| formula | symmetry | system | measured | method | remark | result |
|---|---|---|---|---|---|---|
| Ga4PAsSb2 | P1 | P1 order with 54% unlike pairs | - | SevenNet-l3i5 (machine-learned potential) | - | energy relative to the Cm ordering with 46% unlike pairs -10.89 meV atom⁻¹ |
| CO2 | P3221 | - | - | PET-OMat-S (machine-learned potential) | - | total-energy difference E − E_P41212 98.21 meV atom⁻¹ |
| Al₂AsP | P3m1 | -3% isotropic strain within the (112̄0) plane | - | GFN1-xTB (tight binding) | - | cell volume per atom 20.8 Å^3/atom |
| S₂Se₂SnTi | P3m1 | -1% isotropic strain within the (0001) plane | - | rVV10 | - | lattice constant a 3.650 angstrom; c-axis length 12.00 angstrom; density 4.662 g cm⁻³; mean NN distance 2.578 angstrom; d_min(Ti–first shell) 2.463 angstrom; maximum first-shell Ti–neighbour separation r_max 2.632 angstrom |
| GeO₂Zn | P4/nmm | - | - | rVV10 | without LO-TO splitting | top zone-centre optical mode 550 cm⁻¹ |
| Al₈Mn₄Sc | I4/mmm | - | - | SevenNet-0 (machine-learned potential) | - | formation energy from the elements -0.36 eV per atom |
| SeTeW | P3m1 | - | - | PBE+D3(BJ) | - | formation energy from the elements -0.30 eV per atom |
| brookite O₂Ti | - | +1% isotropic strain within the (001) plane | unstrained O2Ti (anatase, I41/amd): hole mass = 0.8 m_e (298 K) | GGA-PBE | - | hole eff. mass (directional harmonic avg.) 1.514 m_0 |
| HfO₆Pb₂Sn | I4/m | - | - | GGA-PBEsol | - | electron band mass 0.30 m_0 |
| O₉Pb₃Ti₂Zr | P4/mmm | - | - | GGA-PBEsol | - | electron band mass 0.71 m_0 |
| Ga₃InN₃Sb | P3m1 | +1% isotropic strain within the (0001) plane | - | LDA | - | density of states N(E) averaged over approximately EF ± 0.2 eV 0.157 states/eV per atom |
| Ga3ScAl2N6 | P31m | +0.5% biaxial strain in the (0001) plane | - | GGA-PBEsol | - | computed direct band gap 2.620 eV |
| Y2ScInN4 | I-4m2 | +4.5% biaxial strain in the (001) plane | - | HSE | - | computed direct band gap 1.850 eV |
| SZn | P3m1 | -2.4% uniaxial deformation along [0001] | unstrained SZn (sphalerite, F-43m): band gap = 3.7 eV (0 K) | RPBE | - | computed direct band gap 2.680 eV |
| GeSi₂Sn | Pmm2 | +1% isotropic strain within the (001) plane | - | PET-MAD-S 1.6 (machine-learned potential) | - | cell volume per atom 24.4 Å^3/atom |
| AsPRb₆ | P6̄m2 | - | - | LDA | doubtful | density of states N(E) averaged over approximately EF ± 0.2 eV 0.109 states/eV per atom |
| C₇Sn | P4̄3m | - | - | GGA-PBE | - | frequency of the lowest Γ-point optical mode (negative values denote imaginary frequencies) 303.7 cm⁻¹; direction-averaged optical dielectric constant 7.527; direction-averaged n(0) 2.744; optical birefringence (extraordinary minus ordinary) 0.000 |
| NaSn₃ | Pm3̄m | -2.4% uniaxial deformation along [001] | - | LDA | - | cell volume per atom 24.8 Å^3/atom |
| InN | F-43m | - | InN (P63mc): volume = 15.39 Å³/atom (diffraction) | GFN1-xTB (tight binding) | - | cell volume per atom 17.4 Å^3/atom |
| BrCs₂H | P4/mmm | - | - | GGA-PBE | without LO-TO splitting | top zone-centre optical mode 449 cm⁻¹ |
| cryolite-type F₆LuNa₃ | - | - | - | PET-MAD-S 1.6 (machine-learned potential) | - | cell volume per atom 13.5 Å^3/atom |
| NbPt₂Se₆ | C2/m | - | - | PBE+D3(BJ) | - | density 8.315 g cm⁻³; mean NN distance 2.543 angstrom; lattice constant a 12.78 angstrom; length of lattice vector b 3.659 angstrom; c-axis length 8.386 angstrom; lattice parameter β (conventional cell) 102.9 deg |
| MgCu2-type BaPd₂ | - | +1.6% isotropic strain within the (001) plane | - | RPBE | doubtful | density of states N(E) averaged over approximately EF ± 0.2 eV 0.254 states/eV per atom |
| Ba2MnCdO4 | P4/mmm | -2.4% biaxial strain in the (001) plane | - | GGA-PBEsol | doubtful | E_strained − E_unstrained 13.16 meV atom⁻¹ |